Computed values

r2SCAN gives Ge7Si (space group Pm) a ΔH_f of 0.0 eV/atom.
r2SCAN gives LiHg2 (space group P6222) a ΔH_f of -0.3 eV/atom. In the lab, LiHg2 (phase not stated) shows a formation enthalpy of -104.4 kJ/mol.
vdW-DF3-opt2 predicts that YTe3Se (space group P4/nmm) has a ΔH_f of -0.8 eV/atom.
r2SCAN+rVV10 predicts that LiCu4B10C10N10I5 (space group P1) has a ΔH_f of -0.8 eV/atom.
B3LYP gives Pb2SiO4 (space group P21/c) a ΔH_f of -2.0 eV/atom. As measured, Pb2SiO4 (phase not stated) has a formation enthalpy of -1363.1 kJ/mol (298 K).
r2SCAN+rVV10 gives ErOI (space group P4/nmm) a ΔH_f of -3.1 eV/atom.
r2SCAN predicts that BeAl2SiN4 (space group I-42m) has a ΔH_f of -1.5 eV/atom.
r2SCAN predicts that LiCaN (space group Pnma) (spin-unpolarized) has a ΔH_f of -0.8 eV/atom.
r2SCAN predicts that Ni3CuBe4 (space group Im-3m) has a ΔH_f of -0.4 eV/atom.
r2SCAN predicts that Be2PO3N (space group P21/m) has a ΔH_f of -2.3 eV/atom.
r2SCAN gives HoMn6Ge6 (space group P6/mmm) a ΔH_f of -0.3 eV/atom.
HSE06+D3 predicts that ZnGa4Se5 (space group P3m1) has a ΔH_f of -0.7 eV/atom.
r2SCAN predicts that ScZr3Pd4Pt8 (space group I4/mmm) has a ΔH_f of -1.1 eV/atom.
r2SCAN+U gives V2O5 (space group P4/n) a ΔH_f of -2.3 eV/atom. When V2O5 (Pmmn) is measured, the formation enthalpy is -1551 kJ/mol (powder, 298 K, standard enthalpy quoted from the CRC Handbook).
r2SCAN gives NaBiP2Se6 (space group P21) a ΔH_f of -0.4 eV/atom.
r2SCAN+U gives RuWO4 (space group Cmmm) a ΔH_f of -1.7 eV/atom.
r2SCAN+rVV10 predicts that Th(CN2)2 (space group Fddd) has a ΔH_f of -0.9 eV/atom.
r2SCAN gives Nb2CN (space group I41/amd) a ΔH_f of -0.9 eV/atom.
r2SCAN predicts that Mg4Hf11N16 (space group I4/mmm) has a ΔH_f of -1.8 eV/atom.
r2SCAN predicts that Hf2Ti3GeO12 (space group Cmm2) has a ΔH_f of -3.2 eV/atom.
r2SCAN gives MgZnCl4 (space group I41cd) a ΔH_f of -1.7 eV/atom.
r2SCAN predicts that MgAl2O4 (space group R-3) has a ΔH_f of -3.2 eV/atom. When MgAl2O4 (spinel, Fd-3m) is measured, the formation enthalpy is -2299.9 kJ/mol.
r2SCAN+rVV10 gives GeTe (space group P213) a ΔH_f of 0.0 eV/atom. Measurements on GeTe (R3m) find a formation enthalpy of -33.5 kJ/mol.
r2SCAN predicts that Fe2ZnAl3 (space group C2) has a ΔH_f of -0.1 eV/atom.
r2SCAN predicts that K2GeH2 (space group P-1) has a ΔH_f of -0.1 eV/atom.
r2SCAN gives YTi3B8 (space group P6/mmm) a ΔH_f of -1.0 eV/atom.
r2SCAN gives TaO(AsO4) (space group Cmc21) a ΔH_f of -2.2 eV/atom.
r2SCAN gives VCoGe (space group Pnma) a ΔH_f of -0.3 eV/atom.
r2SCAN predicts that Ag (space group Fm-3m) has a ΔH_f of 0.0 eV/atom.
r2SCAN gives V4SiC2 (space group Cmcm) a ΔH_f of -0.6 eV/atom.
PBEsol gives RhPt (space group P2/m) a ΔH_f of 0.0 eV/atom.
r2SCAN gives MgNiB4 (space group Cmmm) a ΔH_f of -0.2 eV/atom.